{"compound": "orthorhombic Ca₂ZrO₄", "space_group": "Pbam, orthorhombic", "method": "r2SCAN+rVV10", "E_f [eV/atom]": -3.55}
{"compound": "monoclinic NiGeO₂", "space_group": "P2₁, monoclinic", "method": "r2SCAN+U", "average volume per atom [A^3/atom]": 15.5}
{"compound": "(110) cubic NaCu₃Ni₄O₁₂ surface", "space_group": "Im3̄, cubic", "method": "r2SCAN meta-GGA", "surface energy σ [J/m2]": 1.13}
{"compound": "(101) monoclinic Hf₂Ta₂C₃ surface", "space_group": "C2/m, monoclinic", "method": "r2SCAN meta-GGA", "surface energy σ [J/m2]": 2.33}
{"compound": "monoclinic barium pyroborate", "space_group": "P2₁/c, monoclinic", "method": "diffusion Monte Carlo on cohesion (with LDA's fixed nodes, against r2SCAN)", "diffusion Monte Carlo correction to the cohesive energy [eV/atom]": -0.09}
{"compound": "(211) cubic V₆GeP surface", "space_group": "Pm3̄, cubic", "method": "r2SCAN meta-GGA", "work function Φ [eV]": 3.95}
{"compound": "tetragonal Ni₄Ir", "space_group": "I4/mmm, tetragonal", "method": "r2SCAN meta-GGA", "average volume per atom [A^3/atom]": 11.5}
{"compound": "olivine-type calcium orthogermanate", "method": "G0W0 with the Bethe-Salpeter equation (from r2SCAN)", "remark": "estimated for the indirect exciton, with the direct one at 5.92 eV", "calculated optical band gap (G0W0-BSE) [eV]": 5.77}
{"compound": "(112) tetragonal Sr₅Cu₂O₈ surface", "space_group": "I4/mmm, tetragonal", "method": "r2SCAN meta-GGA", "surface energy σ [J/m2]": 1.05}
{"compound": "orthorhombic Ni₅Si₂", "space_group": "Cccm, orthorhombic", "method": "r2SCAN meta-GGA", "mass density [g/cm3]": 7.66, "formation energy with respect to competing phases [meV/atom]": 45, "cohesive energy (E_coh) [eV/atom]": 5.09, "DOS at EF [per eV per atom]": 0.49, "expt.": "Ni5Si2 (hexagonal, P321): density = 7.58 g/cm³"}
{"compound": "tetragonal Fe₂Al₃", "space_group": "I4/mmm, tetragonal", "method": "r2SCAN meta-GGA", "energy gain ΔE of the spin-spiral (SS) state vs. the lowest collinear state [meV per magnetic atom]": 0.0, "departure from collinearity between the closest mutually rotated neighbouring moments in the spiral [°]": 0.00, "spin-spiral rotation angle per unit length [° per nm]": 0}
{"compound": "monoclinic Ca₆Co₃FeO₁₂", "space_group": "C2, monoclinic", "method": "r2SCAN+U", "average volume per atom [A^3/atom]": 11.2}
{"compound": "Al2GeTe", "space_group": "I-42d", "method": "r2SCAN, from the elastic constants", "polycrystalline P-wave velocity VP [km s⁻¹]": 5.02, "S-wave velocity VS of the polycrystalline aggregate [km s⁻¹]": 2.88, "Debye temperature (TD) derived from the elastic tensor [K]": 316}
{"compound": "tetragonal MgNi₂F₆", "space_group": "P4₂/mnm, tetragonal", "method": "r2SCAN+U", "largest altermagnetic splitting between spin-up and spin-down bands [eV]": 0.39, "average altermagnetic (AM) splitting of opposite-spin bands [eV]": 0.050, "energy of the lowest non-altermagnetic order relative to the lowest altermagnetic order [meV per magnetic atom]": 0.1}
{"compound": "Hg3ZnTe4", "space_group": "I-42m", "method": "r2SCAN meta-GGA", "average volume per atom [A^3/atom]": 33.6}
{"compound": "cubic Mn₃AuN", "space_group": "Pm3̄m, cubic", "method": "r2SCAN meta-GGA", "K0 [GPa]": 152}
{"compound": "(130) CrB-type vanadium monoboride surface", "method": "r2SCAN meta-GGA", "work function Φ [eV]": 4.69}
{"compound": "trigonal LaNiIO₆", "space_group": "P312, trigonal", "method": "r2SCAN meta-GGA", "average volume per atom [A^3/atom]": 13.4}
{"compound": "(110) tetragonal Ni₂RhP surface", "space_group": "I4̄, tetragonal", "method": "r2SCAN meta-GGA", "surface energy σ [J/m2]": 1.61}
{"compound": "Ba2SiSe4", "space_group": "P21/m", "method": "diffusion Monte Carlo on cohesion (with LDA's fixed nodes, against r2SCAN+rVV10)", "diffusion Monte Carlo correction to the cohesive energy [eV/atom]": -0.18}
{"compound": "hexagonal LiV₂N₃", "space_group": "P6₃/mcm, hexagonal", "method": "r2SCAN meta-GGA", "average volume per atom [A^3/atom]": 8.3}
{"compound": "tetragonal Sr₂Bi", "space_group": "I4/mmm, tetragonal", "method": "rev-vdW-DF2", "average volume per atom [A^3/atom]": 38.5, "expt.": "volume = 36.98 Å³/atom (diffraction)"}
{"compound": "monoclinic Ti₄TaC₄", "space_group": "C2/m, monoclinic", "method": "r2SCAN meta-GGA", "magnetic moment per atom [Bohr magnetons per atom]": 0.00}
{"compound": "orthorhombic HfIrZn", "space_group": "Pnma, orthorhombic", "system": "double counting: fixed, bands: r2scan, kelvin: 600", "method": "r2SCAN+DMFT at 600 K with a fixed double counting, paramagnetic", "PM-state E_gap (DMFT) [eV]": 0.0, "m*/m_band (DMFT)": 1.01, "γ_DMFT per f.u. [mJ/(mol K²)]": 2.4, "long-time μ_loc (DMFT) [Bohr magnetons]": 0.02, "DMFT instantaneous local magnetic moment [Bohr magnetons]": 1.218}